Simulation summary

formula & space group & case & method & remark & net moment [μB per atom] & experiment \\
\hline
Sc-Ga compound Sc$_3$Ga & - & (10$\bar{1}$0)-oriented film, approx. thickness 11 Å, Ti instead of the outermost Sc & HSE12s & - & 0.9 & - \\
Co-Fe compound Co$_2$Fe & I4/mcm & (101) slab, 3.4 Å thin film & DFT-PBEsol & - & 2.2 & - \\
Rh-Co-Ni-Al compound RhCo$_2$Ni$_2$Al$_5$ & P4/mmm & (110) slab, 4.0 Å thin film & DFT-PBEsol & doubtful & 0.1 & - \\
Gd-Cu-Cd compound GdCuCd & P$\bar{6}$2m & (10$\bar{1}$0) slab, 19.2 Å thin film & DFT-r2SCAN & - & 2.6 & - \\
Cr-Mo-Fe compound CrMoFe & Cmmm & - & r²SCAN+SOC & doubtful & 0.6 & - \\
Mo1 S5 Se3 Ti2 Zr1 & Cm & - & DFT-r2SCAN & - & 0.2 & - \\
Ti-Sn compound Ti$_2$Sn & - & (10$\bar{1}$0)-oriented film, approx. thickness 8 Å, Si instead of the outermost Sn & DFT-r2SCAN & - & 0.5 & - \\
FeRu3Zn12 & Amm2 & - & DFT-r2SCAN & - & 0.2 & - \\
MnFe3Al2B4 & Cm & - & DFT-r2SCAN & - & 0.5 & Fe0.75Mn0.25Al0.5B (alloy, Cmmm): saturation moment per atom 0.36 μB (2 K, SQUID saturation magnetization) \\
hafnium chromium nitride (Hf$_3$Cr$_2$N$_5$) & I4/mmm & (001) slab, 10.9 Å thin film & DFT-r2SCAN & - & 0.6 & - \\
scandium iron silicide (Sc$_2$Fe$_3$Si) & P6$_3$/mmc & (10$\bar{1}$0) slab, 4.2 Å thin film & DFT-HSE06 & - & 1.0 & - \\
ordered CrTa$_{0.5}$Nb$_{0.5}$C$_2$(11$\bar{2}$0) surface & R$\bar{3}$m & 6.1 Å thin film & DFT-HSE06 & - & 0.7 & - \\
francium vanadium telluride (FrVTe$_2$) & C2/c & (001) slab, 5.6 Å thin film & HISS & - & 0.5 & - \\
Co-Ag-Cu compound CoAg$_2$Cu$_2$ & I4/mmm & - & DFT-PBEsol & - & 0.3 & - \\
Mn-Fe-Ga compound MnFe$_2$Ga & Immm & - & PBEsol+SOC & - & 1.5 & - \\
SmRh2Ge2 & I4/mmm & - & r²SCAN+SOC & - & 1.2 & - \\